{"compound": "Ag1 In1 Sn1", "space_group": "P2/m", "method": "PET-MAD-S 1.6 (machine-learned potential)", "volume [Å³ per atom]": 23.1}
{"compound": "Ag1 F6 Fr2 Ga1", "space_group": "Fm-3m", "system": "+1.5% (111) biaxial strain, out-of-plane dimension fixed", "method": "r2SCAN", "lowest optical phonon at the zone centre (negative if imaginary) [cm⁻¹]": 58.08}
{"compound": "Hf2Au3", "space_group": "P4/nmm", "method": "MACE-MPA-0 (machine-learned potential)", "energy of formation [eV per atom]": -0.54}
{"compound": "L12 AuAg3", "space_group": "Pm-3m", "method": "rVV10", "energy of formation [eV per atom]": -0.05}
{"compound": "Co1 Ni4", "space_group": "Immm", "method": "HSE06", "energy of formation [eV per atom]": -0.13}
{"compound": "Ca1 Se5 Zn4", "space_group": "I-4m2", "method": "PET-MAD-S 1.6 (machine-learned potential)", "remark": "without LO-TO splitting", "top optical phonon [cm⁻¹]": 291}
{"compound": "Fe1 Pb1 Rh2", "space_group": "I4/mmm", "method": "HSE06", "net moment [μB per atom]": 1.07}
{"compound": "C1 Ge3 Si2 Sn2", "space_group": "Amm2", "system": "uniaxial [001] strain of -3%", "method": "r2SCAN", "volume [Å³ per atom]": 21.3}
{"compound": "Ga1 In3", "space_group": "Pm-3m", "method": "HSE06", "density of states within about 0.2 eV of the Fermi level [states/eV per atom]": 0.467}
{"compound": "Ti1 W4", "space_group": "R-3m", "method": "PBEsol", "elastic constant C33 [GPa]": 409.9, "elastic constant C44 [GPa]": 129.9, "Poisson's ratio (Hill average)": 0.316, "longitudinal speed of sound in a polycrystal [km/s]": 5.079, "transverse speed of sound in a polycrystal [km/s]": 2.633, "elastic Debye temperature [K]": 351.4}
{"compound": "Ir2 Rh1 V1", "space_group": "P4/mmm", "method": "r2SCAN", "density of states within about 0.4 eV of the Fermi level [states/eV per atom]": 0.598, "highest zone-centre vibration of the computed cell [cm⁻¹]": 261.4, "energy of mixing from VIr3 and VRh3 in the Pm-3m structure [meV/atom]": -7.552}
{"compound": "yttrium indium oxide", "space_group": "Pnma", "system": "shear strain of +1.5% between the [001] and [010] directions", "method": "r2SCAN", "energy relative to the unstrained cell [meV/atom]": 0.465, "shear stress [GPa]": 0.771}
{"compound": "Al1 B1 Ga4 N6", "space_group": "R3", "system": "at a pressure of 6 GPa", "method": "r2SCAN", "volume [Å³ per atom]": 9.9}
{"compound": "Br1 Cl3 F4 Rb2 Sc2", "space_group": "I4mm", "method": "PBEsol", "static permittivity": 8.0}
{"compound": "As1 Be1 Na1", "space_group": "P63/mmc", "method": "PET-OMat-S+D3(BJ) (machine-learned potential)", "energy of formation [eV per atom]": -0.37}
{"compound": "L12 TiPt3", "method": "vdW-DF-cx", "density of states within about 0.4 eV of the Fermi level [states/eV per atom]": 0.783}
{"compound": "Ti4SiC2S", "space_group": "P-6m2", "method": "PBEsol", "density of states within about 0.2 eV of the Fermi level [states/eV per atom]": 0.341, "shear modulus (Hill average) [GPa]": 138.4, "Young's modulus (Hill average) [GPa]": 332.2, "elastic constant C11 [GPa]": 340.8, "elastic constant C12 [GPa]": 91.48, "elastic constant C13 [GPa]": 109.7}
{"compound": "MgPb3SnS5", "space_group": "R3m", "system": "-2.4% uniaxial strain along [0001]", "method": "r2SCAN", "energy relative to the unstrained cell [meV/atom]": 2.931, "uniaxial stress, positive in tension [GPa]": -1.559}
{"compound": "Ca1 Cu2 Ge1 S4", "space_group": "I222", "method": "GW (G₀W₀@HSE06)", "calculated smallest direct gap [eV]": 2.596}
{"compound": "C1 O1 Ru2", "space_group": "R3m", "method": "PBEsol", "energy of formation [eV per atom]": 0.17}
{"compound": "Ag1 Au1 Ru4 Y6", "space_group": "I4/mmm", "method": "PBEsol", "density of states within about 0.4 eV of the Fermi level [states/eV per atom]": 0.517, "highest zone-centre vibration of the computed cell [cm⁻¹]": 214.3, "energy of mixing from Y3Ru2Au and Y3Ru2Ag in the P4/mmm structure [meV/atom]": -0.462}
{"compound": "PtPdSn4", "space_group": "P4/mmm", "method": "SOGGA", "energy of formation [eV per atom]": -0.49}
{"compound": "Cs2 Sn1 Te4 Zn2", "space_group": "C2/m", "method": "PBEsol", "remark": "doubtful", "mean electron mass [electron masses]": 0.36}
{"compound": "B2 Cd1 O6 Pb1", "space_group": "R-3", "system": "-1.2% biaxial strain parallel to (10-10)", "method": "r2SCAN", "remark": "without LO-TO splitting", "top optical phonon [cm⁻¹]": 1235}
{"compound": "Ba1 Ge1 Sr1", "space_group": "F-43m", "method": "HSE06", "volume [Å³ per atom]": 40.7}
{"compound": "hexagonal close-packed titanium", "method": "TM", "volume [Å³ per atom]": 17.1, "measured": "volume 17.66 Å³/atom (diffraction)"}
{"compound": "Ag4 Hf1 Sc1", "space_group": "P4/mmm", "method": "PBEsol", "remark": "without LO-TO splitting", "top optical phonon [cm⁻¹]": 225}
{"compound": "As1 Ga3 In1 Sb3", "space_group": "Cm", "method": "r2SCAN", "density of states within about 0.2 eV of the Fermi level [states/eV per atom]": 0.018}
{"compound": "Ga3 In1 N4", "space_group": "Amm2", "system": "+2% (001) biaxial strain, out-of-plane dimension fixed", "method": "DD-r2SCANH", "calculated band gap [eV]": 1.72, "measured": "In0.25Ga0.75N (alloy, wurtzite, P63mc): band gap 2.71 eV (film, spectroscopic ellipsometry)"}
{"compound": "N3 W1 Y1", "space_group": "R3c", "method": "PBEsol", "energy of formation [eV per atom]": -1.10}
{"compound": "Au2 V3 Zr3", "space_group": "R32", "method": "PET-OMat-S (machine-learned potential)", "transverse speed of sound in a polycrystal [km/s]": 2.389, "elastic Debye temperature [K]": 303.6}
{"compound": "Nb2 Pt1", "space_group": "P4/nmm", "method": "rev-vdW-DF2", "calculated band gap [eV]": 0.00, "measured": "Nb2 Pt1 (P42/mnm): band gap 0 eV (a metal, no gap)"}